| compound | space group | case | method | theoretical band gap [eV] | experiment |
|---|---|---|---|---|---|
| Cs3Ag2AcF9 | P-3m1 | - | HSE06 | 0.38 | - |
| Ag2 O4 W1 | No. 34 | on the r2SCAN structure | G0W0@r2SCAN | 3.26 | optical gap = 3.22 eV (at an unstated temperature, on a commercial sample) |
| La1 Mo1 O4 | No. 88 | - | GW (G0W0@r2SCAN) | 1.17 | - |
| bowieite (Rh₂S₃) | - | on the r2SCAN structure | G0W0@HSE06 | 1.03 | band gap = 0.8 eV (orthorhombic, thermal gap) |
| LiSr2OsO6 | Fm-3m | - | HSE06 | 0.86 | - |
| ordered Cd₀.₂₅Zn₀.₇₅O | No. 156 | - | GW (G0W0@r2SCAN) | 1.96 | Cd0.25Zn0.75O (alloy, P63mc): band gap = 2.46 eV (film, near-band-edge luminescence) |
| Fe1 I2 | No. 12 | - | HSE06 | 2.93 | - |
| rutile TiO₂ | No. 136 | on the r2SCAN structure | evGW0 | 3.57 | band gap = 3.05 eV (rutile, 298 K) |
| Cu3Sn3S8 | R-3m | - | HSE06 | 0.82 | - |
| LiPbMnCl6 | P-31c | - | HSE06 | 0.56 | - |
| Ca2CoRuO6 | P-1 | - | HSE06 | 2.22 | - |
| stannite Cu2CdGeSe4 | I-42m | - | GW (G0W0@HSE06) | 1.12 | band gap = 1.29 eV (α, stannite type) |